Simulation summary

compound, symmetry, case, functional, result, lab value
stibnite Sb2S3, "Pnma, #62", -, HSE06+D3, bulk modulus K 36 GPa, bulk modulus 26.9 GPa
rutile FeF2, -, -, DFT (LDA), formation energy per atom -1.95 eV/atom, "formation enthalpy -2.438 eV/atom (rutile type, 298 K)"
ReSi, "P213, #198", -, DFT (LDA), cell volume per atom 13.3 Å³/atom, volume 13.61 Å³/atom (diffraction)
monoclinic MoO2, -, -, DFT-PBEsol, local spin moment on Mo 0.00 μB, -
double perovskite Ba2MgWO6, Fm-3m, -, r2SCAN+D3, calculated smallest valence-to-conduction band separation at the same k-point 3.39 eV, -
cubic Laves phase YFe2, -, at the r2SCAN geometry, RPA, formation energy per atom -0.05 eV/atom, -
EuSe2, "I4/mcm, #140", -, HSE06+D3, lattice parameter a 6.288 Å; c lattice constant 7.663 Å, "a = 6.396, c = 7.859 Å (tetragonal, single crystal, 273 K, single-crystal X-ray diffraction)"
nantokite (CuCl), -, -, optB88-vdW, stiffness matrix element C33 58.3 GPa; stiffness matrix element C44 11.0 GPa; stiffness matrix element C66 11.0 GPa, C44 15.7 GPa (cubic ZnS structure)
α-Bi2O3, -, at the r2SCAN geometry, an optimally tuned hybrid with spin-orbit coupling, calculated band-gap energy 3.27 eV, "band gap 2.8 eV (α, monoclinic)"
CdI2-type VCl2, P-3m1, -, DFT-r2SCAN, formation energy per atom -1.72 eV/atom, "formation enthalpy -110 kcal/mol (CdI2 type, 298 K)"
NaAsS2, "P21/c, #14", -, r2SCAN+D4, cell volume per atom 22.9 Å³/atom, volume 23.13 Å³/atom (diffraction)
CsCl-type LaAg, -, -, DFT-r2SCAN, lattice parameter a 3.819 Å, a = 3.79 Å (CsCl type)
Tl4Nb2S11, "P-1, #2", -, r2SCAN0, calculated band-gap energy 2.87 eV, -
CsB3O5, "P212121, #19", -, vdW-DF3-opt2, lattice parameter a 6.194 Å; b lattice parameter 8.505 Å; c lattice constant 9.096 Å, "a = 6.213, b = 8.521, c = 9.17 Å (diffraction, on the paper's own axes)"
schreibersite (Fe3P), -, -, r2SCAN+D4, local spin moment on Fe 2.64 μB, "ordered moment 1.83 μB (for Fe, neutron diffraction)"
Mg2Pb, "Fm-3m, #225", -, vdW-DF3-opt2, polycrystalline shear modulus G 24.1 GPa; isotropic Young's modulus 59.3 GPa; polycrystalline Poisson's ratio ν 0.229; stiffness matrix element C11 62.8 GPa; stiffness matrix element C12 23.3 GPa; stiffness matrix element C13 23.3 GPa, "shear modulus 28.4 GPa (Voigt average from measured stiffnesses), Young's modulus 68.2 GPa, Poisson's ratio 0.21, C11 71.7 GPa, C12 22.1 GPa"
PbCu2O2, "C2/c, #15", -, BLYP, cell volume per atom 17.2 Å³/atom, volume 15.08 Å³/atom (diffraction)
KI, Fm-3m, -, vdW-DF3-opt2, bulk modulus K 14 GPa, "bulk modulus 11.9 GPa (single crystal, 298 K, from single-crystal elastic constants)"
Gd2CuO4, "I4/mmm, #139", -, DFT-PBEsol, local spin moment on Gd 6.76 μB; local spin moment on Cu 0.00 μB, -
RbBiGeS4, P21/c, -, DFT-PBEsol, b lattice parameter 6.748 Å; unit cell parameter beta 107.86 degrees, -
β-HfB2O5, -, -, PBE0, calculated smallest valence-to-conduction band separation at the same k-point 7.21 eV, -
CsInTe2, C2/c, -, BEEF-vdW, formation energy per atom -0.78 eV/atom, -
Fe2Ge3, "P-4c2, #116", -, r2SCAN+D3, formation energy per atom 0.06 eV/atom, -
hexagonal LaBr3, "P63/m, #176", geometry optimized at the r²SCAN+rVV10 level, RPA, formation energy per atom -2.25 eV/atom, formation enthalpy -907.09 kJ/mol (298 K)
Ag2In2GeSe6, "Cc, #9", -, vdW-DF2, formation energy per atom -0.36 eV/atom, -
LuNi, "Pnma, #62", -, BLYP, cell volume per atom 19.5 Å³/atom, -
Cs3As, "P63cm, #185", -, r2SCAN+D3, calculated smallest valence-to-conduction band separation at the same k-point 0.42 eV, -
GdSi, "Pnma, #62", -, rev-vdW-DF2, lattice parameter a 7.992 Å; b lattice parameter 3.851 Å; c lattice constant 5.740 Å, "a = 7.973, b = 3.858, c = 5.753 Å (diffraction, on the paper's own axes)"
MgFe2O4, "Imma, #74", -, B3LYP, calculated smallest valence-to-conduction band separation at the same k-point 3.04 eV, -
monoclinic NiP2, -, at the r2SCAN geometry, B3LYP, calculated band-gap energy 1.58 eV, "band gap 0.5 eV (monoclinic, polycrystal, thermal gap, extrapolated to 0 K, resistivity versus temperature)"
monoclinic CrCl3, -, -, DFT-r2SCAN, cell volume per atom 23.6 Å³/atom, CrCl3 (P3212): volume 22.60 Å³/atom (diffraction)
δ-AlO(OH), "Pmn21, #31", -, AM05, bulk modulus K 171 GPa, "bulk modulus 162.9 GPa (single crystal, Brillouin scattering)"